cubic Laves phase NbCr2 by SevenNet-0 (machine-learned potential) -> volume 14.1 Å³/atom [lab value: volume = 14.13 Å³/atom (diffraction)]
TiSe5 (Cmcm, orthorhombic), under 1 GPa by rev-vdW-DF2 -> volume 23.4 Å³/atom
RhAl5 (P4/mmm, tetragonal) by r2SCAN -> volume 15.2 Å³/atom
NaNi2Ga (P63/mmc, hexagonal) by PBEsol -> volume 18.1 Å³/atom